Computed values

When zinc-blende beryllium monosulfide (space group F-43m, cubic) is calculated with DFT-LDA, the harmonic average of the effective mass of holes over crystal directions is 0.447 mₑ. When zinc-blende indium monophosphide (space group F-43m, cubic) (+2% [111] uniaxial strain) is calculated with HSE06 hybrid DFT, the computed band gap is 1.19 eV. Experimentally, unstrained InP (F-43m) has a band gap of 1.35 eV (300 K). We ran DFT (PBEsol) on silver bismuth ditelluride (AgBiTe2) (space group R-3m, rhombohedral) and found that its DOS within ~0.2 eV of EF is 0.183 states/eV per atom and its Fermi velocity averaged over the Fermi surface is 5.782 10⁵ m/s. When HfTa2CN2 (space group P3m1, trigonal) is calculated with PET-MAD-S 1.6 (machine-learned potential), the c44 is 175.9 GPa, the Voigt-Reuss-Hill Poisson ratio ν_VRH is 0.280, the polycrystalline longitudinal sound velocity is 5.279 km s⁻¹, the isotropic aggregate VS is 2.919 km s⁻¹ and the elastic Debye temperature θD is 432.4 K. We ran DFT (PBEsol) on tetragonal caesium superoxide (space group I4/mmm, tetragonal) and found that its average volume per atom is 22.3 A^3/atom. Measurements on it find a volume of 24.55 Å³/atom (diffraction). When WMoCSi (space group P3m1) is calculated with PBE+SOC, the E_f is -0.05 eV per atom. We ran DFT (PBEsol) on Na3ScIn2S6 (space group C2/m, monoclinic) and found that its mass per unit volume is 3.626 g cm⁻³, its average nearest-neighbour interatomic distance is 2.669 Å, its a-axis lattice constant is 6.545 Å, its unit-cell edge length b is 11.34 Å, its lattice constant c is 6.966 Å and its β angle of the conventional unit cell is 108.3 °. When zinc telluride (ZnTe) (space group F-43m, cubic) is calculated with PBE+D3(BJ), the average volume per atom is 28.6 A^3/atom. When ZnTe (F-43m) is measured, the volume is 28.22 Å³/atom (diffraction). We ran r2SCAN meta-GGA on HfMoC (space group P3m1) (remark: doubtful) and found that its intrinsic resistivity at 300 K is 134.3 μΩ·cm. When wurtzite MgSe (space group P63mc) (+2% biaxial strain in the (0001) plane, other dimensions held) is calculated with PET-OMat-S+D3(BJ) (machine-learned potential), the ΔE vs. the undeformed cell is 7.022 meV per atom and the direction-averaged in-plane stress σip (positive for tension) is 2.082 GPa. We ran rVV10 on AuAg2In (space group P3m1, trigonal) and found that its DOS within ~0.2 eV of EF is 0.251 states/eV per atom. When GeC (space group R-3m) (+3% uniaxial strain along [1-100]) is calculated with PET-MAD-S 1.6 (machine-learned potential), the ΔE vs. the undeformed cell is 11.19 meV per atom and the uniaxial stress σ (positive in tension) is 9.454 GPa. We ran DFT (PBEsol) on marcasite-type ruthenium ditelluride and found that its mass per unit volume is 8.666 g cm⁻³, its average nearest-neighbour interatomic distance is 2.621 Å, its a-axis lattice constant is 5.285 Å, its unit-cell edge length b is 6.408 Å, its lattice constant c is 4.031 Å and its mean distance d_avg of the 6 nearest atoms from the Ru site is 2.633 Å. Experimentally, it has a = 5.292, b = 6.404, c = 4.012 Å (diffraction, on the paper's own axes). Experimentally, RuTe2 (pyrite, Pa-3) has a density of 9.066 g/cm³. When TaTiC2 (space group P4/nmm, tetragonal) (2/2 SL) is calculated with DFT (PBEsol), the mass per unit volume is 10.01 g cm⁻³, the average nearest-neighbour interatomic distance is 2.134 Å, the a-axis lattice constant is 3.097 Å, the lattice constant c is 8.743 Å, the average distance between Ta and its 6 nearest neighbours is 2.196 Å and the average distance between Ti and its 6 nearest neighbours is 2.182 Å. When Hf2Ge (space group I4/mcm, tetragonal) ((001) biaxial strain, ε = -0.75%) is calculated with SevenNet-l3i5 (machine-learned potential), the ΔE vs. the undeformed cell is 1.692 meV per atom and the direction-averaged in-plane stress σip (positive for tension) is -1.856 GPa. When Co4HfZrSi4 (space group Cmmm, orthorhombic) is calculated with DFT (PBEsol), the mass per unit volume is 7.858 g cm⁻³, the average nearest-neighbour interatomic distance is 2.346 Å, the a-axis lattice constant is 5.228 Å, the unit-cell edge length b is 9.552 Å, the lattice constant c is 5.228 Å and the average distance between Hf and its 16 nearest neighbours is 2.940 Å.